First-principles data

According to HISS, InB3SbAs3 (Pm) (remark: doubtful) has a theoretical band gap of 0.50 eV.

At the SevenNet-l3i5 (machine-learned potential) level, Co4 Hf1 Mo1 (F$\bar{4}$3m) shows a volume of 12.8 Å³/atom.

At the HSE level, C7 Si4 Zr3 (R3m) shows a theoretical smallest direct gap of 1.529 eV and a hole mass (harmonic mean over directions) of 1.657 m_e.

Experiment gives unstrained MgGeO3 (ilmenite, R-3) a = 4.932, c = 13.723 Å (40 K, X-ray powder diffraction) and a density of 4.97 g/cm³. According to r²SCAN, MgGeO$_{3}$ ilmenite (uniaxial strain ε = +1% along [0001]) has a lattice constant a of 4.937 Å, a lattice constant c of 13.87 Å, a density of 4.934 g/cm³, a mean distance to the nearest neighbour of 1.899 Å, a shortest distance from Mg to its first shell of neighbours of 2.021 Å and a longest distance from Mg to its first shell of neighbours of 2.180 Å.

At the SevenNet-l3i5 (machine-learned potential) level, Cu2 In1 Rh1 (P4/mmm) (uniaxial strain ε = +1.2% along [001]) shows a lowest optical phonon at the zone centre (negative if imaginary) of 105.5 cm⁻¹.

At the r²SCAN level, Cd3 Mg2 S5 (Imm2) ((100)-plane biaxial strain: +2%, cell clamped out of plane) shows a theoretical smallest direct gap of 2.044 eV.

At the HSE level, B4 In1 P1 Sb4 (I$\bar{4}$) shows a volume of 18.8 Å³/atom.

At the SevenNet-l3i5 (machine-learned potential) level, Nb4InC2Te (P-6m2) (remark: without LO-TO splitting) shows a top optical phonon of 524 cm-1.

At the PET-OMat-S+D3(BJ) (machine-learned potential) level, Mg3NBi (Pm-3m) (at 5 GPa) shows a volume of 15.8 Å³/atom.

According to SCAN+rVV10, K2 Li2 Se4 Ti1 (C222) has a volume of 26.3 Å³/atom.

At the GGA-PBEsol level, Nb1 Ta2 W2 (I4mm) shows an elastic constant C33 of 355.6 GPa, an elastic constant C44 of 54.51 GPa, a Drude plasma energy (mean over directions) of 7.342 eV, a Drude plasma energy (in the basal plane) of 7.766 eV, a Drude plasma energy (along c) of 6.410 eV and a resistivity times mean free path, ρλ (mean over directions) of 6.386 10⁻¹⁶ Ω m².

At the GW (G0W0@HSE06) level, Ga3 N8 Sc5 (Pmmm) shows a theoretical smallest direct gap of 1.917 eV.

According to rSCAN, Al3 Ir1 Ni1 Pt1 (P4mm) (remark: doubtful: it includes the strain energy of another functional's geometry) has an energy of formation of -0.90 eV/atom.

According to GGA-PBEsol, Be2 Cd1 Te6 Zn3 (P3m1) (+4.5% shear, axes [1$\bar{1}$00] and [11$\bar{2}$0]) (remark: doubtful) has a mean electronic relative permittivity of 8.541 and a long-wavelength refractive index (mean over directions) of 2.923.

At the WC level, CdPb3Sn2S6 (Pm) (at 6 GPa) shows a theoretical band gap of 0.00 eV.

According to EAM (force field), Ta2CoAl3 (R-3m) (-0.5% uniaxial strain along [11-20]) (remark: doubtful: it relaxed to a cell whose proportions differ from the given one's by over 8%) has an energy relative to the unstrained cell of 0.124 meV/atom and a uniaxial stress, positive in tension of -0.492 GPa.

At the HSE level, Ba1 Sn16 Sr7 (Pm) (remark: doubtful: the cells may differ in a second way, such as a distortion that only some of them made, so their differences needn't come from the stated change) shows a theoretical band gap of 0.00 eV.

According to r²SCAN, Ge2 Rh1 (Fm$\bar{3}$m) (keeping the RhSn$_{2}$ lattice) has a lowest optical phonon at the zone centre (negative if imaginary) of 65.29 cm⁻¹.

According to PET-MAD-S 1.6 (machine-learned potential), As7 B8 P1 (P3m1) has an energy of formation of -0.12 eV/atom.

According to DFT-LDA, Cu3ScAl2O6 (C2/m) has an energy of formation of -2.43 eV/atom.

When unstrained Si2N2O (Cmc21) is measured, the volume is 11.82 Å³/atom (diffraction). At the GGA-PBEsol level, Si2N2O (Cmc21) (-1.5% biaxial strain in the (010) plane) shows a volume of 11.7 Å³/atom.

At the GGA-PBEsol level, Al2 As1 In4 Sb5 (P3m1) (under biaxial strain of +1% in the (0001) plane) shows an energy relative to the unstrained cell of 1.930 meV/atom and a mean in-plane stress, positive in tension of 0.963 GPa.

At the BLYP level, Ba2SrSO6 (Fm-3m) (remark: doubtful: it includes the strain energy of another functional's geometry) shows an energy of formation of -2.12 eV/atom.

At the HSE level, orthorhombic YInO$_{3}$ shows a mean electron mass of 0.38 m_e.